DFT results

With GGA-PBE, we obtain for Cs5GdO3S (space group P1) a net magnetic moment of 0.70 μB per atom.
With r²SCAN, we obtain for Cs2P4S11 (space group C2) a calculated least direct gap of 2.89 eV.
With r2SCAN+rVV10, we obtain for KC2N3 (space group R3) a bulk modulus of 64 GPa.
Calculations on SiTcTi (space group P4/nmm) with r²SCAN yield a net magnetic moment of 0.25 μB per atom.
Calculations on CsScTe2 (space group I-42d) with HSEsol yield a formation energy of -1.28 eV per atom.
With r2SCAN+rVV10, we obtain for Ge11Mg2O30Pb6 (space group P3) a density of 6.81 g/cm³.
Measurements on Ge2Li7 (Cmmm) find a density of 2.25 g/cm³. Calculations on Ge2Li7 (space group Cmmm) with GGA-PBE yield a density of 2.36 g/cm³, an energy above competing phases of 13 meV/atom, a cohesive energy of 2.41 eV/atom and a states at Fermi level of 0.13 per eV per atom.
With r²SCAN, we obtain for B2F7Na (space group C2) a calculated band gap of 9.19 eV.
With r²SCAN, we obtain for AcCuSn (space group P-6m2) a bulk modulus of 66 GPa.
With r²SCAN, we obtain for Ti2Bi (space group I4/mmm) (no spin) a bulk modulus of 86 GPa.
With r²SCAN, we obtain for MnS2Tl (space group C2/m) a net magnetic moment of 0.00 μB per atom.
Calculations on LiMnPO4·6H2O (space group R3) with r2SCAN+U+rVV10 yield a largest atomic moment of 4.26 μB, a magnetisation of 0.00 T and a lead of parallel spins over the best other order of -1 meV per magnetic atom.
With HSE06+D3, we obtain for lutetium oxyfluoride (space group P4/nmm) a calculated least direct gap of 6.52 eV, a density of 9.30 g/cm³ and an energy above competing phases of 30 meV/atom.
With r²SCAN, we obtain for MoSi8Ti3 (space group C222) a net magnetic moment of 0.00 μB per atom.
When CsI4In (P21/c) is measured, the volume is 47.41 Å³/atom (diffraction). With GGA-PBE, we obtain for CsI4In (space group I4_1) a volume of 83.9 Å³ per atom.
With r2SCAN+rVV10, we obtain for BiBr6LiRb2 (space group C2/m) a density of 4.43 g/cm³, an energy above competing phases of 78 meV/atom and a cohesive energy of 2.90 eV/atom.